DFT results

Crystal & Symmetry & Case & Theory & Result & experimental value \\
\hline
orthorhombic intermetallic Rh3Co13 & Cmm2 & - & MACE-MPA-0 (machine-learned potential) & average volume per atom 11.7 Å³/atom & - \\
monoclinic C5FeO5 & C2/c & +2% biaxial strain in the (001) plane, other dimensions held & HSE06+D3 & computed energy band gap 4.92 eV & - \\
Nb3W & Immm & on the lattice of V3W & r2SCAN-L & density of states within about 0.2 eV of the Fermi energy 0.733 states/eV per atom; Fermi velocity averaged over the Fermi surface 6.845 10⁵ m/s & - \\
cubic La6C2BiSb & Fm-3m & - & HSE03 & computed energy band gap 0.00 eV & - \\
CaRhH6 & R-3m & - & PBEsol & density of states within about 0.2 eV of the Fermi energy 0.157 states/eV per atom & - \\
PbSnZn2Se4 & R3m & - & PBEsol & ΔEf -0.42 eV per atom & - \\
tetragonal intermetallic Sc2Rh4TlAl & P4/mmm & - & r2SCAN & density of states within about 0.2 eV of the Fermi energy 0.210 states/eV per atom; Voigt–Reuss–Hill shear modulus 79.63 GPa; Young's modulus (Voigt–Reuss–Hill average) 206.4 GPa; elastic stiffness constant C11 274.2 GPa; elastic stiffness constant C12 100.8 GPa; elastic stiffness constant C13 132.9 GPa & - \\
orthorhombic Ag3GeS4 & Pmn21 & - & MS2 & reflectivity at 589 nm 13.75 %; real part of the complex refractive index at 589 nm 2.163; imaginary part of the refractive index at 589 nm 0.165; real part of the complex refractive index at 193 nm 2.239; imaginary part of the refractive index at 193 nm 1.339 & - \\
monoclinic CH7N7O4 & Pc & at 1.5 GPa & HSE06+D3 & lattice parameter along the a axis 3.347 Å; b-axis lattice constant 7.180 Å; lattice constant c 13.55 Å; density 1.856 g/cc; ⟨dNN⟩ 1.113 Å; shortest N–neighbor distance in the first coordination shell 1.007 Å & CH7N7O4 (Pc): a = 3.599 Å (single crystal, 293 K, single-crystal X-ray diffraction, on the paper's own axes) \\
trigonal intermetallic Pt2Ni & P-3m1 & - & EAM (force field) & average volume per atom 13.6 Å³/atom & - \\
rhombohedral H4GeNCl3 & R3 & on the lattice of H4SnNCl3 & HSE06 & computed minimum direct band gap 3.769 eV & - \\
orthorhombic intermetallic HfRhPb & Pnma & - & r2SCAN & longest Hf bond length in the first coordination shell 3.543 Å & - \\